First-principles data

| Compound | Space group | System | measured | Method | Remark | Result |
|---|---|---|---|---|---|---|
| B2 W0.5Mo0.5 | - | - | - | optB88-vdW | - | N(E) within ~0.2 eV of E_F 0.527 states/eV per atom |
| C1 Mo1 N1 Nb1 | P3m1 | - | - | PBEsol | - | θ_D from elastic constants 782.6 K |
| AgMo3 | P4/mmm | - | - | revPBE | - | N(E) within ~0.2 eV of E_F 0.927 states/eV per atom; average electron speed at the Fermi level 3.540 10⁵ m/s |
| defect chalcopyrite HgGa2Se4 | I-4 | - | - | PBEsol | - | θ_D from elastic constants 204.8 K |
| As2 B1 Ga1 | P-4m2 | - | - | PBEsol | doubtful: the cell and its end members may not have kept one structure | mixing enthalpy with respect to F-43m GaAs and F-43m BAs 190.8 meV/atom |
| Ru2RhPt | I4/mmm | - | - | PBE | - | theoretical E_g 0.00 eV |
| 2H-aluminium nitride | - | under uniaxial strain of +0.75% in the [11-20] direction | unstrained AlN (P63mc): volume = 10.43 Å³/atom (diffraction) | PBEsol | - | atomic volume 10.5 Å3/atom |
| Al1 B1 Ga2 N4 | P-42m | +2.25% biaxial strain parallel to (001), zero out-of-plane strain | - | rev-vdW-DF2 | - | theoretical E_g 2.59 eV |
| 3C-SiC | F-43m | +1% uniaxial strain along [110] | - | PET-OMat-S (machine-learned potential) | - | strain energy E_s 1.335 meV/atom; uniaxial stress (+ tensile, − compressive) 4.192 GPa |
| Ti (titanium) | Fm-3m | (111) plane strained biaxially by +0.8% | unstrained Ti (P63/mmc): volume = 17.66 Å³/atom (diffraction) | PBEsol | - | atomic volume 16.9 Å3/atom |
| zinc-blende gallium monophosphide | - | (001) plane strained biaxially by -1.2% | unstrained GaP (F-43m): hole mass = 0.5 m_e (mean value) | SCAN | - | harmonic average of the effective mass of holes over crystal directions 0.221 m_0; strain energy E_s 2.606 meV/atom; mean in-plane stress σ_∥ (positive = tensile) -1.843 GPa |
| cubic perovskite caesium cadmium fluoride | Pm-3m | - | - | PET-OMAD-S (machine-learned potential) | without LO-TO splitting | highest Γ-point phonon frequency 376 cm^-1 |
| cubic titanium(IV) carbide | - | +1.6% biaxial strain parallel to (110), zero out-of-plane strain | - | PET-OMAD-S (machine-learned potential) | without LO-TO splitting | highest Γ-point phonon frequency 490 cm^-1 |
| Bi1 Rb1 S2 | R-3m | - | - | PBEsol | - | conduction-band effective mass 0.23 m_0 |
| ordered Sc0.75In0.25N | Pm-3m | - | - | WC | doubtful: it includes the strain energy of another functional's geometry | mixing enthalpy with respect to Fm-3m ScN and Fm-3m InN 61.73 meV/atom |
| NaPF6 | Fm-3m | +3% biaxial strain in the (001) plane | - | r2SCAN | - | mean in-plane stress σ_∥ (positive = tensile) 1.810 GPa |